Rb4Cd2CS2 (P4/mmm) (under 1.5 GPa pressure) was studied in PBE+D3, where its electronic density of states near the Fermi level (within about 0.2 eV) equals 0.554 states/eV per atom.

Within DFT (PBE), CoCuGe2 (Pmn2_1) is found to have an electronic density of states near the Fermi level (within about 0.2 eV) of 0.396 states/eV per atom.

Within hybrid DFT (HSE06), HgZnS2 (P6_3mc) is found to have a computed bandgap of 1.20 eV.

InGaPSb (Pmm2) (-1% biaxial strain in the (001) plane) was studied in DFT (LDA) (remark: without LO-TO splitting), where its maximum zone-center phonon frequency (no LO-TO splitting) equals 315 1/cm.

AlCu (P63/mmc) was studied in DFT (PBE), where its average volume per atom equals 13.7 A^3/atom. In experiments on AlCu (C2/m), the volume is 14.03 Å³/atom (diffraction).

Within PBE+D3(BJ), SnSSe (Cm) (ε_biax = -1.6% in the (001) plane) is found to have a lattice parameter along the a axis of 12.79 Å, a b-axis length of 7.386 Å, a c-axis lattice parameter of 6.011 Å, a density of 5.374 g cm⁻³, an average distance from each atom to its closest neighbor of 2.621 Å and a minimum first-shell distance around S of 2.582 Å.

V2Sn2S7Se (Cm) (ferromagnetic configuration) was studied in vdW-DF-cx, where its average volume per atom equals 21.5 A^3/atom.

Ga3O4 (Fd-3m) (uniaxial [001] strain of +0.8%) was studied in MACE-MPA-0 (machine-learned potential), where its average volume per atom equals 11.3 A^3/atom.

Within PBE+D3(BJ), PbCd2ZnSe4 (P3m1) (under 6 GPa pressure) is found to have a computed lowest direct band-gap energy E_dir of 1.073 eV.

Within GFN1-xTB (tight binding), InN (F-43m) is found to have a speed of sound (shear waves, polycrystal) of 2.229 km/s and a Θ_D (elastic) of 286.9 K. Experiment gives InN (P63mc) a Debye temperature of 660 K (298 K).

W4S5Se3 (P3m1) was studied in PBE+D3(BJ), where its effective mass of electrons equals 0.54 mₑ.

Within DFT (PBE), Ge3Si3N8 (P-6) (ε_biax = -3% in the (0001) plane) is found to have a reciprocal of the direction-averaged inverse hole effective mass of 1.272 mₑ, an elastic strain energy of 29.40 meV atom⁻¹ and an average in-plane normal stress (+ tensile, − compressive) of -13.72 GPa.